Calculated properties

| formula | space group | case | method | remark | result | experiment |
|---|---|---|---|---|---|---|
| Cs₂TeSe₂ | #36 | - | r²SCAN+rVV10 | - | frequency of the lowest-lying optic mode at the zone centre 29 cm-1; top of the phonon spectrum at Γ with the LO–TO correction applied 220 cm-1; average frequency of the IR-active modes 66 cm-1 | - |
| SiB4S4 | I-4 | - | r²SCAN+rVV10 | - | calculated energy gap 1.9 eV | - |
| Mn2FeNi | P4mm | - | r2SCAN meta-GGA | - | net magnetization 0.0 μB/atom | - |
| Na2Pb5Sn | P4/mmm | - | r²SCAN+rVV10 | - | calculated energy gap 0.0 eV | - |
| CuNiLaGe₂ | #119 | - | DFT (PBEsol) | - | resistivity of a square wire of width 8 nm at 300 K 19.7 μΩ·cm | - |
| Na3CdTcO6 | C2 | - | r2SCAN meta-GGA | - | net magnetization 0.0 μB/atom | - |
| Zn₃Cd₁₂Hg₂La₂ | #12 | - | r2SCAN meta-GGA | - | E_f -0.2 eV per atom | - |
| Cs₂TeBr₆ | #164 | - | HSE06 with spin-orbit coupling | - | calculated energy gap 2.4 eV | Cs2TeBr6 (Fm-3m): optical gap = 1.9 eV (powder, absorption edge) |
| RbAu3Te2 | P-3m1 | - | r²SCAN+rVV10 | without LO-TO splitting | highest phonon wavenumber at q = 0 (without LO–TO splitting) 204 cm-1 | - |
| CsHg2AsI2 | P-4m2 | - | HSE06 hybrid DFT | - | calculated smallest direct gap 1.35 eV; calculated SOC-corrected band gap 1.18 eV | - |
| TlPdZrLi | #216 | - | r²SCAN+rVV10 | - | low-frequency dielectric constant 28 | - |
| V₂UO₈ | #12 | no spin | r²SCAN+rVV10 | - | mass density 5.53 g/cc; E_coh per atom 6.25 eV per atom | V2UO8 (orthorhombic, Pnma): density = 4.43 g/cm³ (experimental density) |